1. tetragonal TaRu2Al (space group P4/mmm, tetragonal): LDA (remark: doubtful: it includes the strain energy of another functional's geometry) ΔEf -0.6 eV atom⁻¹
2. karrooite (MgTi2O5): TPSS (remark: doubtful: it includes the strain energy of another functional's geometry) ΔEf -3.0 eV atom⁻¹ [measured: formation enthalpy = -2508.1 kJ/mol (298 K)]
3. monoclinic Ga5AlP2As4 (space group Pm, monoclinic): PBEsol ΔEf -0.4 eV atom⁻¹
4. Na3As-type Li3P: PBE ΔEf -0.7 eV atom⁻¹
5. Sc2InGaN4 (space group P21/m): PBEsol ΔEf -1.0 eV atom⁻¹
6. ferroelectric LiTaO3 (space group R3c, rhombohedral): PBEsol (remark: doubtful: it includes the strain energy of another functional's geometry) ΔEf -2.7 eV atom⁻¹ [measured: formation enthalpy = -1419.2 kJ/mol (hexagonal, 298 K)]
7. monoclinic Al2GeSiO7 (space group Cm, monoclinic): PBE+D3(BJ) (remark: doubtful: it includes the strain energy of another functional's geometry) ΔEf -2.6 eV atom⁻¹
8. orthorhombic PtPdGeSi (space group Pmc2_1, orthorhombic): SevenNet-l3i5 (machine-learned potential) ΔEf -0.5 eV atom⁻¹
9. vacancy-ordered double perovskite Rb2PtCl6 (space group Fm-3m, cubic): PBE ΔEf -1.3 eV atom⁻¹ [measured: formation enthalpy = -1245.6 kJ/mol (298 K)]
10. CdMg3Se4 (space group P-43m): PBEsol+D3(BJ) (remark: doubtful: it includes the strain energy of another functional's geometry) ΔEf -1.0 eV atom⁻¹
11. monoclinic Hf2SSe3 (space group Pm, monoclinic): r2SCAN+D3(BJ) ΔEf -1.6 eV atom⁻¹
12. orthorhombic Sb2Se3 (space group Pnma, orthorhombic), 2D sheet, 1L: PBEsol+D3(BJ) (remark: doubtful: it includes the strain energy of another functional's geometry) ΔEf 0.0 eV atom⁻¹
13. soda niter (NaNO3): PBEsol (remark: doubtful: it includes the strain energy of another functional's geometry) ΔEf -1.0 eV atom⁻¹ [measured: formation enthalpy = -111.54 kcal/mol (soda niter, 298 K)]
14. Zr2TiNb3 (space group P-6m2): LDA (remark: doubtful: it includes the strain energy of another functional's geometry) ΔEf 0.2 eV atom⁻¹
15. rhombohedral Li2AuAlAs2 (space group R3m, rhombohedral): MACE-MPA-0 (machine-learned potential) ΔEf -0.4 eV atom⁻¹
16. wurtzite ZnO (space group P6_3mc, hexagonal): PBE ΔEf -1.4 eV atom⁻¹ [measured: formation enthalpy = -348 kJ/mol (hexagonal, 293 K)]
17. rhombohedral Sc2GaAlO6 (space group R3, rhombohedral): PBE (remark: doubtful: it includes the strain energy of another functional's geometry) ΔEf -2.9 eV atom⁻¹
18. Si5C (space group I-4m2): LDA (remark: doubtful: it includes the strain energy of another functional's geometry) ΔEf 0.2 eV atom⁻¹
19. cubic Cd2HF3 (space group Pn-3m, cubic): PBE (remark: doubtful: it includes the strain energy of another functional's geometry) ΔEf -1.5 eV atom⁻¹
20. Si4Ge2CSn (space group P3m1): PET-MAD-S 1.6 (machine-learned potential) ΔEf 0.4 eV atom⁻¹
21. SiSbAsO7 (space group P63): PBE ΔEf -1.5 eV atom⁻¹
22. orthorhombic ScNbSi4 (space group F222, orthorhombic): PBE (remark: doubtful: it includes the strain energy of another functional's geometry) ΔEf -0.5 eV atom⁻¹
23. monoclinic YAl3P2N2 (space group Cm, monoclinic): MACE-MPA-0 (machine-learned potential) ΔEf -1.0 eV atom⁻¹
24. TaWCo6 (space group P-6m2): PBEsol (remark: doubtful: it includes the strain energy of another functional's geometry) ΔEf -0.2 eV atom⁻¹
25. B2 FeCo: LDA (remark: doubtful: it includes the strain energy of another functional's geometry) ΔEf 0.0 eV atom⁻¹
26. SiGe5P6, sheet: PBE ΔEf 0.0 eV atom⁻¹
27. Co2FeAl (space group P4/mmm): rVV10 (remark: doubtful: it includes the strain energy of another functional's geometry) ΔEf -0.3 eV atom⁻¹ [measured: Co2FeAl (alloy, Pm-3m): formation enthalpy = -90 kJ/mol (298 K, high-temperature direct synthesis calorimetry)]
28. monoclinic CaMg2I6 (space group C2/m, monoclinic), 2D sheet, 1L: PBE+D3 (remark: doubtful: it includes the strain energy of another functional's geometry) ΔEf -1.4 eV atom⁻¹
29. tetragonal Ni2TlSe2 (space group I4/mmm, tetragonal): PBEsol ΔEf -0.3 eV atom⁻¹
30. InGa2Al2Sb5 (space group R3m): LDA (remark: doubtful: it includes the strain energy of another functional's geometry) ΔEf -0.1 eV atom⁻¹
31. orthorhombic Ti3Mo3Ga4 (space group Amm2, orthorhombic): PW91 (remark: doubtful: it includes the strain energy of another functional's geometry) ΔEf -0.3 eV atom⁻¹
32. rhombohedral WSiC2 (space group R3m, rhombohedral): PET-OMat-S (machine-learned potential) ΔEf 0.3 eV atom⁻¹